DFT results

Calculations on Eu₂BrClF₂ (P2₁/m, #11) with r2SCAN+U, with Eu²⁺ and U = 5 eV yield a r2SCAN+U energy of the lowest unoccupied 4f state of 12.7 eV and an energy position of the topmost occupied 4f state from r²SCAN+U of 2.1 eV.

With r2SCAN+U, we obtain for ReMnO₄ (C2/m, #12) a total magnetic moment per atom of 0.00 μB/atom.

Calculations on FeSc₅Ge₂ (Cmcm, #63) with DFT (PBEsol) yield a crystal density of 4.69 g cm⁻³ and a density of states at the Fermi energy of 0.91 per eV per atom.

With r2SCAN meta-GGA, we obtain for Na2O2 (Fddd) a volume of 11.4 Å³ per atom. When Na2O2 (P-62m) is measured, the volume is 12.40 Å³/atom (diffraction).

With r2SCAN+rVV10, we obtain for Pb₅PdCs₂ (Cmcm, #63) an enthalpy of formation of -0.27 eV/atom.

Calculations on RbCr3O8 (P-3m1) with r2SCAN meta-GGA yield an enthalpy of formation of -2.05 eV/atom.

Calculations on FeAsO₄ (I4₁md, #109) with a study of an altermagnet's splitting in HSE06 (with r2SCAN+U's k-mesh correction) (remark: from a coarse k-mesh) yield an average altermagnetic spin splitting (HSE06) of 0.161 eV.

Calculations on 4Hb-TaS₂ with r2SCAN+rVV10 yield a crystal density of 7.05 g cm⁻³, an energy above the lowest-energy combination of other phases of 6 meV atom⁻¹, an atomisation energy per atom of 6.03 eV/atom and a density of states at the Fermi energy of 0.52 per eV per atom. Experimentally, TaS2 (hexagonal, P63/mmc) has a density of 6.86 g/cm³. Experimentally, TaS2 (phase not stated) has a cohesive energy of 5.87 eV per atom.

With r2SCAN meta-GGA, we obtain for Hf₅Si₃ (P6₃/mcm, #193) an enthalpy of formation of -0.79 eV/atom. When it is measured, the formation enthalpy is -133.5 kcal/mol (298 K).

With r2SCAN meta-GGA, we obtain for La2RhAuSn2 (P21/m) a crystal density of 9.15 g cm⁻³, an energy above the lowest-energy combination of other phases of 28 meV atom⁻¹, an atomisation energy per atom of 4.79 eV/atom and a density of states at the Fermi energy of 0.69 per eV per atom.

Calculations on PdLiF₃ (R3c, #161) with r2SCAN meta-GGA yield a maximum atomic magnetic moment μ_max of 1.35 μB, a saturation magnetization of 0.00 T and a ferromagnetic stabilization energy relative to the lowest competing magnetic order of -67 meV per magnetic atom.

Calculations on WLiCsO₄ (F4̄3m, #216) with HSE06 hybrid DFT yield an enthalpy of formation of -2.28 eV/atom.

With DFT (PBE), we obtain for MgCaCs₂F₆ (Fm3̄m, #225) a total magnetic moment per atom of 0.00 μB/atom.

With HSEsol, we obtain for InSc₂KS₄ (P2/m, #10) a total magnetic moment per atom of 0.00 μB/atom.

Calculations on ordered Cs₀.₅Li₀.₅MnAs (P4/nmm, #129) with r2SCAN+rVV10 yield a maximum atomic magnetic moment μ_max of 3.93 μB, a saturation magnetization of 0.00 T and a ferromagnetic stabilization energy relative to the lowest competing magnetic order of -438 meV per magnetic atom.

Calculations on Li₂SnO₆H₆ (P3̄, #147) with r2SCAN+rVV10 yield an enthalpy of formation of -1.50 eV/atom.

With r2SCAN meta-GGA, we obtain for Cu₇NiLi₄Si₄ (P4̄3m, #215) a total magnetic moment per atom of 0.00 μB/atom.

With r2SCAN meta-GGA, we obtain for Ni2VSi (Fm-3m) an enthalpy of formation of -0.38 eV/atom.

Calculations on SrSi₂O₂N₂ (Cmc2₁, #36) with HSE06 hybrid DFT yield a theoretical electronic band gap of 5.36 eV. When SrSi2O2N2 (P1) is measured, the band gap is 5.88 eV.

With DFT (PBE), we obtain for Ru₃UB₂ (P6/mmm, #191) a maximum atomic magnetic moment μ_max of 1.44 μB, a saturation magnetization of 0.20 T, a magnitude of the spin polarization at the Fermi level of 23 % and a ferromagnetic stabilization energy relative to the lowest competing magnetic order of 17 meV per magnetic atom.

Calculations on Mg₂CaBa₃Ge₃ (P2₁/m, #11) with DFT (PBE) yield a crystal density of 4.31 g cm⁻³, an energy above the lowest-energy combination of other phases of 24 meV atom⁻¹, an atomisation energy per atom of 2.96 eV/atom and a density of states at the Fermi energy of 0.061 per eV per atom.

Calculations on FeSr₂H₅ (I4/mmm, #139) with r2SCAN meta-GGA yield a crystal density of 3.89 g cm⁻³, an energy above the lowest-energy combination of other phases of 127 meV atom⁻¹, an atomisation energy per atom of 2.94 eV/atom and a density of states at the Fermi energy of 0.12 per eV per atom.

With r2SCAN+U, we obtain for NiSr₃BaO₅ (R3m, #160) an enthalpy of formation of -2.50 eV/atom.

Calculations on B₂P₃ (Cm, #8) with r2SCAN+rVV10 yield a volume of 13.3 Å³ per atom.